DFT results

* ordered Sn0.4Ge0.6Te (C2/m): rev-vdW-DF2 mh* (harmonic average over directions) 0.051 m₀
* LaYAl2O6 (R32): r²SCAN (remark: doubtful) mh* (harmonic average over directions) 1.005 m₀
* scandium niobate (P-4m2), on the lattice of YNbO4: GGA-PBE (remark: doubtful) mh* (harmonic average over directions) 1.780 m₀
* Al4Sb3P (P-43m), +1% uniaxial strain along [111]: PBE+D3 mh* (harmonic average over directions) 0.197 m₀, strain energy 0.726 meV atom⁻¹, uniaxial normal stress (compression negative) 1.018 GPa
* MoSSe, 2D sheet: GGA-PBE (remark: doubtful) mh* (harmonic average over directions) 4.667 m₀
* ordered Cd0.5Zn0.5S (P3m1), +1% uniaxial strain along [11-20]: PW91 mh* (harmonic average over directions) 0.400 m₀, strain energy 0.465 meV atom⁻¹, uniaxial normal stress (compression negative) 0.603 GPa
* W4SeS7 (Cm), -2% biaxial strain in the (100) plane: r²SCAN+D3(BJ) mh* (harmonic average over directions) 0.761 m₀, strain energy 15.09 meV atom⁻¹, mean in-plane normal stress in the tension-positive convention -6.623 GPa
* Al3PAs2 (P3m1): GGA-PBEsol mh* (harmonic average over directions) 0.269 m₀, Voigt–Reuss–Hill shear modulus 41.42 GPa, Hill-averaged Young's modulus 105.3 GPa, elastic tensor component C11 140.2 GPa, elastic tensor component C12 49.49 GPa
* Ga2AlBAs4 (Pm), +1.5% uniaxial strain along [100]: revPBE+D3(BJ) mh* (harmonic average over directions) 0.113 m₀
* 3R-WS2 (R3m), +2% uniaxial strain along [0001]: r²SCAN+D3(BJ) mh* (harmonic average over directions) 0.692 m₀, strain energy 0.972 meV atom⁻¹, uniaxial normal stress (compression negative) 0.815 GPa [expt.: WS2 (single-layer 2H, P63/mmc): hole mass = 0.45 m_e (monolayer, doped, 85 K, ARPES)]
* gamma-TaNO, +0.8% uniaxial strain along [100]: RPBE (remark: doubtful) mh* (harmonic average over directions) 1.148 m₀
* W3MoSSe7 (P3m1): GFN1-xTB (tight binding) mh* (harmonic average over directions) 0.946 m₀
* ordered LiCl0.25I0.75 (P3m1): r²SCAN+rVV10 mh* (harmonic average over directions) 1.125 m₀
* Sn4S5Se3 (Cm), -0.5% biaxial strain in the (001) plane: GGA-PBEsol (remark: doubtful) mh* (harmonic average over directions) 0.550 m₀
* TaNbO5 (Pmm2): GGA-PBE mh* (harmonic average over directions) 2.094 m₀
* cadmoselite (cadmium selenide): GGA-PBEsol mh* (harmonic average over directions) 0.165 m₀, Voigt–Reuss–Hill shear modulus 14.81 GPa, Hill-averaged Young's modulus 40.60 GPa, elastic tensor component C11 73.00 GPa, elastic tensor component C12 44.56 GPa [expt.: hole mass = 0.6 m_e (density-of-states), shear modulus = 15.29 GPa (polycrystal, 295 K, from pulse-echo speeds of sound), Young's modulus = 42.17 GPa (polycrystal, 295 K, from pulse-echo speeds of sound), C11 = 74.1 GPa (hexagonal, single crystal, constant electric field), C12 = 45.2 GPa (hexagonal, single crystal, constant electric field)]